First-principles data

DFT-r2SCAN predicts that Na₂Pb₂Se₃ (sodium lead selenide) (space group No. 12) has a mean atomic volume of 32.6 Å^3/atom.
SCAN predicts that LiBeP (lithium beryllium phosphide) (space group No. 166) has a mean atomic volume of 13.4 Å^3/atom. Experiment gives LiBeP (P4/nmm) a volume of 13.15 Å³/atom (diffraction).